Calculated properties

r2SCAN+rVV10 gives Cu2MgSiSe4 in Pmn21 a volume per atom of 21.7 Å3/atom. In the lab, it shows a volume of 21.98 Å³/atom (293 K, diffraction). GGA-PBE gives cubic Rh<sub>7</sub>Sc<sub>8</sub> in Pm-3m a volume per atom of 17.9 Å3/atom.